First-principles data

| Formula | Space group | System | Theory | Remark | Result | lab value |
|---|---|---|---|---|---|---|
| In2GaAlO6 | Cm | - | DFT-PBE | - | hole effective mass mh* harmonically averaged over directions 2.451 mₑ | - |
| cubic Heusler Ni2MnGa | - | - | DFT-PBE | - | density of states N(E) averaged over approximately EF ± 0.2 eV 0.690 states/eV per atom; Fermi-surface average of vF 4.289 10⁵ m/s; spin polarization ratio near the Fermi energy -33.96 %; maximum atom-resolved spin moment 3.414 μ_B | ordered moment 2.74 μB (L2_1, for Mn, extrapolated to 0 K by fit, polarised neutron scattering) |
| ZnCNi3 | Pm-3m | - | DFT-PBE | - | volume 11 Å3/atom | - |
| palladium disulfide | P6_3/mmc | - | optB88-vdW | doubtful: it includes the strain energy of another functional's geometry | formation energy per atom 0.0 eV atom⁻¹ | PdS2 (Pbca): formation enthalpy -18.7 kcal/mol (298 K) |
| chalcopyrite NaPN2 | - | -0.8% equibiaxial strain in (001) | GLLB-SC | - | me* 0.87 mₑ | - |
| K5LiSe3 | P-62m | pressure: 1 GPa | PET-MAD-S 1.6 (machine-learned potential) | - | volume 32 Å3/atom | - |
| lithium ferrophosphate | R-3 | +4.5% equibiaxial strain in (0001) | DFT-PBE | not the ground state | net spin moment 0.0 Bohr magnetons per atom | unstrained LiFePO4 (orthorhombic olivine, Pnma): saturation moment per atom 0.6286 μB (single crystal, in a saturating field, 5 K, pulsed-field magnetization) |
| CoAgAl2 | P4/mmm | - | PET-OMat-S (machine-learned potential) | - | elastic modulus C44 61.65 GPa; Poisson's ratio νH in the Hill approximation 0.308; polycrystalline longitudinal sound velocity 5.296 km s⁻¹; transverse sound velocity vt of the polycrystalline aggregate 2.788 km s⁻¹; Debye temperature from elastic constants 384.4 K | - |